compound & symmetry & case & theory & remark & result & measured \\
\hline
Al2 H3 N3 & Cmc2$_1$, no. 36 & native hydrogen interstitial & the study of a defect in HSE06 (on r2SCAN's structures) & - & depth of the defect donor level from the conduction band edge (HSE06 hybrid functional) 1.26 eV; acceptor transition level of the defect above the valence band maximum (HSE06) 3.65 eV; HSE06 depth of the defect's deepest level from the nearer band edge 1.26 eV & - \\
Mo2AlB2 & P4/mbm & (201) surface & r²SCAN & - & electron work function 4.5 eV & - \\
NbAsO4 & P21/c & - & r²SCAN & - & ΔE$_f$ -2.2 eV per atom & - \\
K1 Na2 Sb1 & Fm-3m, no. 225 & - & HSE & - & calculated energy band gap 1.5 eV & band gap = 1.0 eV (cubic, AlCu2Mn type, p-type) \\
B1 Hf5 Si3 & P6$_3$/mcm, no. 193 & - & r²SCAN & - & crystal density 10.91 g cm⁻³; energy above the convex hull of competing phases 68 meV per atom; atomisation energy per atom 6.59 eV per atom; DOS at the Fermi level 0.57 per eV per atom & - \\
Bi2 Sb2 Te7 & R-3m, no. 166 & - & r2SCAN+D4 & - & net magnetic moment μ 0.0 μB/atom & - \\
O2 Sn1 & Pbca, no. 61 & - & HSEsol & - & calculated energy band gap 3.3 eV & O2 Sn1 (rutile, P42/mnm): band gap = 3.8 eV (powder, UV-vis-NIR diffuse reflectance) \\
Cu1 N10 Ti12 & P2/m, no. 10 & - & r²SCAN & - & crystal density 5.44 g cm⁻³; atomisation energy per atom 6.33 eV per atom; DOS at the Fermi level 0.405 per eV per atom & - \\
N4 Sc1 V1 Zr2 & I4/mmm, no. 139 & - & r²SCAN & - & crystal density 6.13 g cm⁻³; energy above the convex hull of competing phases 35 meV per atom; atomisation energy per atom 6.75 eV per atom; DOS at the Fermi level 0.17 per eV per atom & - \\
Na2 P1 Pd3 & P4$_3$32, no. 212 & - & RPBE & −1.18 eV on another face & ΔE$_{ads}$(OH) at the RPBE level -0.90 eV & - \\
Au3 Na1 Ni2 Pt4 & R-3m, no. 166 & (0001) slab, slab: large & RPBE & - & O adsorption energy (RPBE) 2.16 eV; ΔE$_{ads}$(OOH) at the RPBE level 3.89 eV; E$_{ads}$(O) − E$_{ads}$(OOH) (RPBE) -1.72 eV & - \\
B5 Ca4 N5 Ni5 Sr1 & P4/n, no. 85 & - & r2SCAN+rVV10 & - & calculated energy band gap 0.0 eV & - \\
Al1 Ga3 O6 & P-1, no. 2 & - & evGW0 from r2SCAN & - & E$_g$^dir (evGW₀) 5.87 eV & Al0.5Ga1.5O3 (alloy, monoclinic beta, C2/m): band gap = 5.15 eV (film, XPS energy loss onset) \\
As2 Co5 Ga3 & R-3m, no. 166 & ISPIN = 1 & r2SCAN+rVV10 & - & crystal density 9.16 g cm⁻³; atomisation energy per atom 3.92 eV per atom; DOS at the Fermi level 1.155 per eV per atom & - \\
Be2 Gd1 Ge2 & I4/mmm, no. 139 & (103) slab & r²SCAN & - & electron work function 4.0 eV & - \\
Au1 Re1 Ti1 W1 & P4/nmm, no. 129 & - & r²SCAN & - & calculated energy band gap 0.0 eV & - \\